Simulation summary

Crystal & Symmetry & experiment & Theory & Incompressibility [GPa] \\
\hline
strontium metasilicate & Pbcm & SrSiO3 (Pm-3m): bulk modulus = 211 GPa (diamond-anvil cell P-V data) & r2SCAN+rVV10 & 88 \\
CdSi4P4Cl2 & P6_3mc & - & r2SCAN+rVV10 & 37 \\